- tetragonal Be$_{2}$PbGe$_{2}$ in P4/nmm, +4.5% uniaxial strain along [100], other dimensions held: PBEsol strain energy 9.900 meV atom⁻¹, σ$_{uniaxial}$ (tensile > 0) 3.820 GPa
- orthorhombic ordered Ta$_{5}$Ge$_{2.5}$Si$_{0.5}$ in Fmm2: MACE-MPA-0 (machine-learned potential) (remark: without LO-TO splitting) top zone-centre optical mode 401 cm-1
- cubic Laves phase LaAl2 in Fd-3m: PBE Poisson's ratio (Voigt–Reuss–Hill average) 0.217, isotropic aggregate V$_{P}$ 5.232 km s⁻¹, polycrystalline shear wave velocity 3.145 km s⁻¹, Debye temperature (elastic) 366.8 K; vs observed: Debye temperature = 352 K (calorimetric, low-temperature heat capacity)
- bcc Fe in Im$\bar{3}$m, +0.75% uniaxial strain along [110]: PBEsol density of states at the Fermi energy 0.957 states/eV per atom, mean magnitude of the group velocity on the Fermi surface 4.138 10⁵ m/s, spin polarization ratio near the Fermi energy 49.13 %, max. atomic spin moment m$_{s}$ 2.166 Bohr magnetons, σ$_{uniaxial}$ (tensile > 0) 1.905 GPa; vs observed: unstrained Fe (α, Im-3m): ordered moment = 2.175 μB (for Fe, 300 K, spin moment)
- NaInI2O6 in Pc: PBEsol (remark: doubtful: the cell's symmetry or starting geometry may have kept it from a lower structure) directionally averaged hole effective mass (harmonic mean) 1.546 m_e
- γ-GeTe in Pnma: optB88-vdW E − E$_{rocksalt}$ -3.60 meV atom⁻¹
- PbZn3Se2Te2 in Cm, -1.2% biaxial strain in the (010) plane: SevenNet-l3i5+D3(BJ) (machine-learned potential) strain energy 1.357 meV atom⁻¹, avg. in-plane stress (+ = tension) -0.644 GPa
- tetragonal RuO$_{2}$ in P4$_{2}$/mnm, -2.4% biaxial strain in the (001) plane: PET-OMAD-S (machine-learned potential) strain energy 16.02 meV atom⁻¹, avg. in-plane stress (+ = tension) -10.82 GPa
- TaWS$_{3}$Te, 2D form: r2SCAN (remark: doubtful) work function 5.85 eV
- TaMoSe3Te, sheet, -1% biaxial strain in its plane: r2SCAN avg. NN distance r$_{NN}$ 2.579 Å, out-of-plane distance between the outermost atoms 3.548 Å, minimum distance from Se to its nearest neighbors 2.536 Å, distance from selenium to the furthest atom in its first coordination sphere 2.588 Å
- tetragonal TaRuSr$_{2}$O$_{6}$ in P4/mmm, +1.5% uniaxial strain along [110]: SevenNet-l3i5 (machine-learned potential) strain energy 1.639 meV atom⁻¹, σ$_{uniaxial}$ (tensile > 0) 2.690 GPa
- trigonal ordered In$_{0.5}$Ga$_{0.5}$N in P3m1, +0.75% biaxial strain in the (0001) plane: GW (G0W0@PBE) theoretical minimum direct band gap 1.095 eV; vs observed: In0.5Ga0.5N (alloy, wurtzite, P63mc): band gap = 1.75 eV (film, 295 K, optical absorption)
- zinc-blende GaP in F-43m: PBE Poisson's ratio (Voigt–Reuss–Hill average) 0.225, theoretical Vickers hardness (H$_{v}$, empirical model) 7.746 GPa, isotropic aggregate V$_{P}$ 6.009 km s⁻¹, polycrystalline shear wave velocity 3.578 km s⁻¹, Debye temperature (elastic) 428.4 K; vs observed: Poisson's ratio = 0.31 (single crystal), nanoindentation hardness = 12.5 GPa, longitudinal speed of sound = 6.33 km/s, transverse speed of sound = 3.75 km/s, Debye temperature = 446 K (300 K)
- trigonal Sr$_{2}$BaO$_{3}$ in P$\bar{3}$m1, -3% uniaxial strain along [0001], other dimensions held: HSE06@PBE theoretical minimum direct band gap 4.240 eV
- wurtzite LiCl: MS2 theoretical minimum direct band gap 6.751 eV; vs observed: LiCl (rock salt, Fm-3m): band gap = 9.4 eV (mostly low-temperature values)
- Hf2NbMoN4 in P-6m2, +1% biaxial strain in the (0001) plane: PBEsol unit-cell edge length a 3.029 Å, lattice constant c 10.91 Å, crystallographic density D$_{x}$ 11.53 g cm⁻³, avg. NN distance r$_{NN}$ 2.204 Å, minimum distance from Nb to its nearest neighbors 2.200 Å, distance from niobium to the furthest atom in its first coordination sphere 2.200 Å
- Hf3Zr3Al6C10 in P3m1, +1.5% biaxial strain in the (11-20) plane: r2SCAN unit-cell edge length a 3.363 Å, lattice constant c 27.89 Å, crystallographic density D$_{x}$ 6.705 g cm⁻³, avg. NN distance r$_{NN}$ 2.147 Å, minimum distance from Zr to its nearest neighbors 2.307 Å, distance from zirconium to the furthest atom in its first coordination sphere 2.548 Å
- tetragonal ordered InAs$_{0.5}$P$_{0.5}$ in P$\bar{4}$m2: PBE (remark: without LO-TO splitting) top zone-centre optical mode 278 cm-1
- rhombohedral Al$_{3}$LuO$_{6}$ in R3: PBEsol ΔH$_{f}$ -3.19 eV/atom
- pyrite-type HInO$_{2}$, started as P213: rSCAN theoretical E$_{g}$ 2.59 eV; vs observed: HInO2 (phase not stated): band gap = 3.7 eV
- GaSe, sheet, +1.5% uniaxial strain along a shortest lattice vector: r2SCAN avg. NN distance r$_{NN}$ 2.451 Å, out-of-plane distance between the outermost atoms 4.735 Å, minimum distance from Se to its nearest neighbors 2.462 Å, distance from selenium to the furthest atom in its first coordination sphere 2.474 Å, transverse in-plane strain ε$_{trans}$ -0.366 %
- CrB-type CaSi in Cmcm, -2% uniaxial strain along [010]: SevenNet-l3i5 (machine-learned potential) cell volume per atom 23.5 A^3/atom; vs observed: unstrained CaSi (Cmcm): volume = 24.22 Å³/atom (diffraction)
- trigonal Al$_{2}$NP in P3m1: rev-vdW-DF2 ΔH$_{f}$ -0.79 eV/atom
- orthorhombic GaB$_{5}$As$_{6}$ in Pmm2: PBEsol (remark: doubtful: the gap is so narrow that the bands may be inverted) directionally averaged hole effective mass (harmonic mean) 0.274 m_e
- monoclinic Zn$_{3}$CdMg$_{2}$O$_{6}$ in Cm, -0.5% biaxial strain in the (001) plane: PBEsol cell volume per atom 12.4 A^3/atom
- tetragonal ordered Ge$_{0.5}$Si$_{0.5}$O$_{2}$ in I$\bar{4}$: PBEsol (remark: doubtful) avg. NN distance r$_{NN}$ 1.649 Å
- Mg6As3Bi in R-3m, -0.75% biaxial strain in the (0001) plane: PET-OMat-S (machine-learned potential) cell volume per atom 25.5 A^3/atom
- hexagonal ordered AlSe$_{0.5}$S$_{0.5}$ in P$\bar{6}$m2, +1.6% biaxial strain in the (0001) plane: PBE+D3(BJ) cell volume per atom 23.5 A^3/atom
- monoclinic ordered Ga$_{1.5}$Al$_{0.5}$O$_{3}$ in Cm: PBEsol average electron effective mass 0.27 m_e
- monoclinic SnTiS$_{2}$Se$_{2}$ in C2/m, +3% uniaxial strain along [010]: LDA DOS near E$_{F}$ (about ±0.2 eV) 0.298 states/eV per atom
- Sn3Ge5 in P-43m: PBE ΔH$_{f}$ 0.04 eV/atom
- Ga2SeS, sheet, -1% biaxial strain in its plane: HSE06@PBE (remark: doubtful) CBM depth below vacuum 3.41 eV